First-principles data

| compound | symmetry | case | method | result | experiment |
|---|---|---|---|---|---|
| Cr3C2 | R-3c, No. 167 | (0001) surface plane, 9.1 Å film | SG4 | density of electronic states g(E) within roughly 0.2 eV on either side of the Fermi level 0.845 states/eV per atom | - |
| MnCoGe | P63/mmc, No. 194 | - | DFT-PBEsol | density of electronic states g(E) within roughly 0.2 eV on either side of the Fermi level 0.796 states/eV per atom; spin polarisation near the Fermi level -11.63 %; highest spin moment of any atom 2.487 μ_B | ordered moment = 2.4 μB (hexagonal Ni2In-type, for Mn, NMR) |
| Fe5Co3PdNi | P4mm, No. 99 | - | HISS | density of electronic states g(E) within roughly 0.2 eV on either side of the Fermi level 0.183 states/eV per atom; spin polarisation near the Fermi level 2.37 %; highest spin moment of any atom 3.504 μ_B | - |
| Hf6PtSe2 | P-62m | (10-10) surface, 19.2 Å film | DFT-r2SCAN | density of electronic states g(E) within roughly 0.2 eV on either side of the Fermi level 0.640 states/eV per atom | - |
| HfZrMoIr | F-43m, No. 216 | - | DFT-PBEsol | density of electronic states g(E) within roughly 0.2 eV on either side of the Fermi level 0.831 states/eV per atom; mean carrier speed at the Fermi energy 3.887 10⁵ m/s; modulus of rigidity (Hill average) 88.49 GPa; isotropic Young's modulus in the Voigt–Reuss–Hill (VRH) scheme 231.4 GPa; c11 347.8 GPa; c12 126.2 GPa | - |
| Hf4Ru3Ir | - | slab cut parallel to the (100) plane, about 11 Å thick ({110} on the underlying cubic axes), with Co for the outermost Ru | DFT-PBEsol | density of electronic states g(E) within roughly 0.2 eV on either side of the Fermi level 0.439 states/eV per atom | - |
| Sc5SnBi4 | I4/m, No. 87 | - | DFT-r2SCAN | density of electronic states g(E) within roughly 0.2 eV on either side of the Fermi level 0.277 states/eV per atom | - |
| rutile-type RuO2 | - | (100) surface plane, 6.7 Å film | DFT-PBEsol | density of electronic states g(E) within roughly 0.2 eV on either side of the Fermi level 0.687 states/eV per atom | - |